First-principles data

* B1 BaSe: HSE06 computed lowest direct band-gap energy E_dir 3.020 eV [experiment: smallest direct gap 3.66 eV (NaCl type, single crystal, 2 K, direct gap at X point)]
* ZnSe: PET-OMAD-S (machine-learned potential) isotropic shear modulus μ (Hill approximation) 27.90 GPa, Hill-averaged Young's modulus 72.82 GPa, elastic stiffness constant C11 85.18 GPa, elastic stiffness constant C12 50.90 GPa, elastic stiffness constant C44 38.66 GPa, polycrystalline Poisson's ratio ν (Hill average) 0.305 [experiment: shear modulus 29.1 GPa, Young's modulus 70.3 GPa, C11 81 GPa (cubic, 293 K), C12 48.8 GPa (cubic ZnS structure), C44 44 GPa (cubic, 293 K), Poisson's ratio 0.28 (polycrystal, CVD)]
* B3 BeS, at 12 GPa: revPBE atomic volume 13.3 A^3/atom
* LaRh2Si2 (I4/mmm): MACE-MPA-0 (machine-learned potential) atomic volume 17.8 A^3/atom
* body-centered cubic K: PBEsol cell parameter a 5.217 angstrom, ρ 0.914 g/cm3, nearest-neighbor distance averaged over all atoms 4.518 angstrom, smallest separation between any potassium atom and another atom 4.518 angstrom [experiment: a = 5.344 Å (bcc, 298 K), density 862 kg/m³ (293 K)]
* rock-salt CaS (Fm-3m), at 2 GPa: r2SCAN atomic volume 22.5 A^3/atom [experiment: CaS (Fm-3m) at ambient pressure: volume 23.03 Å³/atom (diffraction)]
* MgZn2O3 (P3m1): GW (G0W0@PBE) computed lowest direct band-gap energy E_dir 2.646 eV [experiment: MgZn2O3 (alloy, P63mc): band gap 3.99 eV (film, optical transmission)]
* Ba2N (R-3m), -1.2% biaxial strain in the (0001) plane: revPBE D(E) averaged from about 0.2 eV below to about 0.2 eV above E_F 0.612 states/eV per atom, Fermi velocity averaged over the Fermi surface 2.837 10⁵ m/s
* CsCl-type LiHg (Pm-3m): LDA D(E) averaged from about 0.2 eV below to about 0.2 eV above E_F 0.295 states/eV per atom, Fermi velocity averaged over the Fermi surface 11.85 10⁵ m/s
* 2H-CuAlO2 (P63/mmc): LDA (VWN) computed lowest direct band-gap energy E_dir 2.531 eV
* TaMoC2 (P-3m1): PBEsol minimum optical phonon frequency ω_min at the Γ point (imaginary modes negative) 145.6 cm^-1, phonon contribution to the basal-plane electrical resistivity at 300 K 36.46 μΩ cm, phonon-limited resistivity along the c axis at 300 K 40.92 μΩ cm, total EPC strength λ 0.920, electron mean free path at 300 K 2.623 nm
* BAlP2 (P3m1): PET-OMAD-S (machine-learned potential) (remark: without LO-TO splitting) top zone-centre optical mode 680 cm^-1
* tetragonal PtS: PET-OMat-S (machine-learned potential) atomic volume 19.0 A^3/atom [experiment: volume 18.36 Å³/atom (diffraction)]
* rock salt BaTe, +1.5% uniaxial strain along [110]: WC (remark: doubtful) m_e* 0.36 m_e
* LaIrSi3 (I4mm): PBE formation energy from the elements -0.85 eV per atom
* face-centered tetragonal In, +2.4% uniaxial strain along [100]: r2SCAN atomic volume 26.4 A^3/atom [experiment: unstrained In (I4/mmm): volume 25.49 Å³/atom (diffraction)]
* Ir2CS (P63/mmc): PBEsol D(E) averaged from about 0.2 eV below to about 0.2 eV above E_F 0.528 states/eV per atom
* full-Heusler ScNi2Sn: LDA formation energy from the elements -0.64 eV per atom
* α-Li2O: PBE K_0 81 GPa [experiment: bulk modulus 75 GPa (antifluorite (alpha), powder XRD under pressure)]
* SnSiO4 (I-4), -3.6% uniaxial strain along [001]: PBEsol (remark: without LO-TO splitting) top zone-centre optical mode 941 cm^-1
* Mo3Ag (Pm-3m): PET-OMat-S (machine-learned potential) longitudinal sound velocity v_l (polycrystalline) 5.513 km s⁻¹, isotropic aggregate V_S 2.831 km s⁻¹, elastic-constant Debye temperature T_D 375.4 K
* Rb4Br3Cl (Pm-3m): PBEsol m_e* 0.38 m_e
* Al3P2As (I-4m2): PET-MAD-S 1.6 (machine-learned potential) elastic stiffness constant C44 58.96 GPa, polycrystalline Poisson's ratio ν (Hill average) 0.249, H_V (empirical estimate) 6.797 GPa, longitudinal sound velocity v_l (polycrystalline) 6.902 km s⁻¹, isotropic aggregate V_S 3.988 km s⁻¹, elastic-constant Debye temperature T_D 475.5 K
* BaGa2H2 (P-3m1): PBEsol cell parameter a 4.483 angstrom, lattice constant c 4.779 angstrom, ρ 5.566 g/cm3 [experiment: a = 4.529, c = 4.899 Å (diffraction)]
* BaSr3Te4 (Pm-3m): LDA mixing energy relative to BaTe and SrTe in the Fm-3m structure 20.64 meV/atom
* Zr2CN (P4/mmm): PBE (remark: doubtful: it includes the strain energy of another functional's geometry) mixing energy relative to ZrC and ZrN in the Fm-3m structure -48.40 meV/atom
* KCdAs (P4/nmm): LDA atomic volume 25.4 A^3/atom
* layered LiRhO2 (R-3m): PBEsol atomic volume 9.3 A^3/atom
* SnH2 (I4/mmm): WC D(E) averaged from about 0.2 eV below to about 0.2 eV above E_F 0.222 states/eV per atom, Fermi velocity averaged over the Fermi surface 10.77 10⁵ m/s
* WMoC (P3m1), on the lattice of HfMoC: PBEsol ρ(300 K) 21.3 μΩ cm
* InAlPAs (Pmm2), -1.5% biaxial strain in the (001) plane: PBEsol polycrystalline Poisson's ratio ν (Hill average) 0.298, longitudinal sound velocity v_l (polycrystalline) 5.277 km s⁻¹, isotropic aggregate V_S 2.832 km s⁻¹, elastic-constant Debye temperature T_D 328.0 K
* L12 Pt3Cu (Pm-3m): r2SCAN (remark: doubtful) D(E) averaged from about 0.2 eV below to about 0.2 eV above E_F 0.771 states/eV per atom